{"compound": "SnZnS2", "space_group": "R3m", "method": "HSE06", "theoretical energy gap [eV]": 1.62}
{"compound": "ZrGaAl2", "space_group": "I4/mmm", "system": "at 20 GPa", "method": "MACE-MPA-0 (machine-learned potential)", "lowest zone-center optical phonon frequency (negative if imaginary) [cm^-1]": 125.0}
{"compound": "Li2PbGeCl6", "space_group": "R3", "method": "LDA", "cell volume per atom [Å³/atom]": 21.3}
{"compound": "Y3AgZn2", "space_group": "P4/mmm", "method": "HSE06", "elastic stiffness coefficient c33 [GPa]": 97.85, "elastic stiffness coefficient c44 [GPa]": 42.82, "Poisson's ratio (Hill)": 0.267, "longitudinal sound speed in the polycrystalline material [km s⁻¹]": 4.288, "transverse wave speed cT in a polycrystalline solid [km s⁻¹]": 2.417, "ΘD (elastic) [K]": 279.7}
{"compound": "TaZrVN3", "space_group": "P3", "method": "HSE06", "remark": "doubtful: it includes the strain energy of another functional's geometry", "E_f [eV per atom]": -1.22}
{"compound": "Sr2CaO3", "space_group": "P-3m1", "system": "+0.5% biaxial strain in the (0001) plane", "method": "r2SCAN", "lowest zone-center optical phonon frequency (negative if imaginary) [cm^-1]": 100.3, "average κL at room temperature [W m⁻¹ K⁻¹]": 7.648, "300 K lattice thermal conductivity (LTC) transverse to the c axis [W m⁻¹ K⁻¹]": 7.696, "c-axis component of the lattice thermal conductivity tensor at room temperature [W m⁻¹ K⁻¹]": 7.552, "average lattice thermal conductivity of the isotopically pure crystal at room temperature [W m⁻¹ K⁻¹]": 7.678}
{"compound": "NbOI2", "space_group": "C2", "method": "HSE06+D3(BJ)", "E_f [eV per atom]": -1.60}
{"compound": "Pt6In2N", "space_group": "Fm-3m", "method": "r²SCAN+SOC", "cell volume per atom [Å³/atom]": 15.6}
{"compound": "HgPb3Sn2Te6", "space_group": "C2/m", "method": "PET-OMAD-S (machine-learned potential)", "B0 [GPa]": 44}
{"compound": "CaS3", "space_group": "Aea2", "method": "PBEsol+D3", "remark": "without LO-TO splitting", "highest-frequency Γ mode without LO–TO splitting [cm^-1]": 478}
{"compound": "Ni3AgN", "space_group": "Pm-3m", "method": "LDA", "cell volume per atom [Å³/atom]": 10.4}
{"compound": "MgCd2HgSe4", "space_group": "P3m1", "method": "r²SCAN-L", "E_f [eV per atom]": -0.74}
{"compound": "Ga4C2SSe", "space_group": "I-4", "method": "r2SCAN", "remark": "doubtful: two programs disagree under PBEsol; without LO-TO splitting", "highest-frequency Γ mode without LO–TO splitting [cm^-1]": 697}
{"compound": "Ga2AlP2As", "space_group": "P-3m1", "method": "PET-OMat-S (machine-learned potential)", "lowest zone-center optical phonon frequency (negative if imaginary) [cm^-1]": 32.31}
{"compound": "Zr4O", "space_group": "Pm-3m", "method": "TASK", "density of states N(E) averaged over approximately EF ± 0.2 eV [states/eV per atom]": 0.632}
{"compound": "HfTi2In3", "space_group": "P-3m1", "method": "PET-OMat-S (machine-learned potential)", "cell volume per atom [Å³/atom]": 20.5}
{"compound": "TiPdGe", "space_group": "P-62m", "system": "+1% uniaxial strain along [11-20]", "method": "r2SCAN", "density of states N(E) averaged over approximately EF ± 0.2 eV [states/eV per atom]": 0.449, "E_strained − E_unstrained [meV per atom]": 0.602, "uniaxial normal stress (compression negative) [GPa]": 1.493}
{"compound": "ZrIrAuIn", "space_group": "F-43m", "method": "optB86b-vdW", "remark": "without LO-TO splitting", "highest-frequency Γ mode without LO–TO splitting [cm^-1]": 162}
{"compound": "AlBN2", "space_group": "R3m", "system": "-0.75% uniaxial strain along [0001]", "method": "TASK", "theoretical minimum direct band gap [eV]": 5.122}
{"compound": "Sr2CuZnO4", "space_group": "P4/mmm", "system": "on the lattice of Ba2CuZnO4", "method": "SevenNet-l3i5 (machine-learned potential)", "remark": "without LO-TO splitting", "highest-frequency Γ mode without LO–TO splitting [cm^-1]": 695}
{"compound": "Zr2PtAu", "space_group": "P4/mmm", "method": "MS-PBEl", "remark": "doubtful: it relaxed to a cell whose proportions differ from the given one's by over 8%", "cell volume per atom [Å³/atom]": 18.8}
{"compound": "Ga2AlN3", "space_group": "P63mc", "observed": "Ga2AlN3 (alloy, P63mc): band gap 4.09 eV (film, photoluminescence peak)", "method": "B3PW91", "theoretical minimum direct band gap [eV]": 4.194}
{"compound": "Ti2VSi3", "space_group": "Amm2", "system": "-0.8% biaxial strain in the (100) plane", "method": "r2SCAN", "density of states N(E) averaged over approximately EF ± 0.2 eV [states/eV per atom]": 0.530, "E_strained − E_unstrained [meV per atom]": 0.969, "average in-plane stress (σxx + σyy)/2 (tensile > 0) [GPa]": -1.635}
{"compound": "Lu2PbI2", "space_group": "R-3m", "method": "LDA", "density of states N(E) averaged over approximately EF ± 0.2 eV [states/eV per atom]": 0.152}